Crystal	Symmetry	Functional	Remark	Energy of formation [eV/atom]	experiment
copper pyrovanadate (Cu2V2O7)	Fdd2, No. 43	DFT-r2SCAN	not the ground state	-1.88	-
BC2Mo2Sc2	P1, No. 1	OFR2	doubtful: it includes the strain energy of another functional's geometry	-0.45	-
HfRh3Ta2Zn6	Cmm2, No. 35	DFT-HSE06	-	-0.39	-
BeCd4S3Se2	C2, No. 5	DFT-PBEsol	-	-0.65	-
GaMgSc	P6_3/mmc, No. 194	r2SCAN+SOC	-	-0.49	-
ordered Hf0.5Zr0.5Br2Cl	C2, No. 5	TM	doubtful: it includes the strain energy of another functional's geometry	-1.67	-
Ru5TaTi4	P4/mmm, No. 123	MACE-MPA-0 (machine-learned potential)	-	-0.68	-
CaGeMg	Pnma, No. 62	r2SCAN+rVV10	-	-0.67	-
Y2Ir3Ga	P63/mmc	DFT-PBEsol	-	-0.83	-
CdMgTe3Zn	Cm, No. 8	DFT-HSE06	-	-0.74	-
Br5Cs2ITh	I4mm, No. 107	BEEF-vdW	-	-2.03	-
BiCo2Cu2In2Sb	Pm, No. 6	r2SCAN+rVV10	-	0.18	-
AsLa2Se	P4/mmm, No. 123	PET-MAD-S 1.6 (machine-learned potential)	-	-2.10	-
Cr2ScW3	Cm, No. 8	r2SCAN+rVV10	-	0.26	-
NbSi2Ta2	P4/mbm, No. 127	DFT-HSE06	doubtful: it includes the strain energy of another functional's geometry	-0.69	-
AgMg4SrZn2	R-3m, No. 166	r2SCAN-L	doubtful: it includes the strain energy of another functional's geometry	-0.07	-
BiCaMg	I4/mmm, No. 139	r2SCAN+SOC	doubtful: it includes the strain energy of another functional's geometry	-0.70	-
InLu2N5Sc2	C2, No. 5	DFT-r2SCAN	-	-1.69	-
MgTi2Pt2	P4/mbm	DFT-HSE06	doubtful: it includes the strain energy of another functional's geometry	-0.88	-
KMg2Cd2As3	R-3m	SOGGA	doubtful: it includes the strain energy of another functional's geometry	-0.39	-
CsF6LaPb	P321, No. 150	DFT-PBEsol	-	-3.24	-
ordered MgAs0.75P1.25	P1, No. 1	vdW-DF-cx	doubtful: it includes the strain energy of another functional's geometry	-0.28	-
AuCu3Sn4Sr2	P1, No. 1	SevenNet-0 (machine-learned potential)	-	-0.42	-
CrMn2TiZr2	Cmcm, No. 63	DFT-r2SCAN	doubtful: it includes the strain energy of another functional's geometry	0.11	-
AgAl3Au2Sc3	P31c, No. 159	r2SCAN+D3(BJ)-ATM	-	-0.69	-
keithconnite (Pd20Te7)	-	r2SCAN+rVV10	-	-0.30	-
InPt2Sc3	P4/mmm, No. 123	DFT-HSE06	doubtful: it includes the strain energy of another functional's geometry	-1.11	-
BaI2O6	C2/c	SevenNet-l3i5 (machine-learned potential)	doubtful: it relaxed to a cell whose proportions differ from the given one's by over 8%	-1.12	formation enthalpy -1027 kJ/mol (compiled standard thermochemical table)
ordered Ba0.5Ca0.5Mg2Bi2	Cmmm, No. 65	DFT-PBEsol	-	-0.54	-
CuGaV2	P2_1/m, No. 11	rev-vdW-DF2	doubtful: it includes the strain energy of another functional's geometry	-0.10	-
IrV9	C2/m, No. 12	DFT-HSE06	doubtful: it includes the strain energy of another functional's geometry	-0.28	-
MnFe3Co	Cmmm	DFT-r2SCAN	doubtful	-0.01	-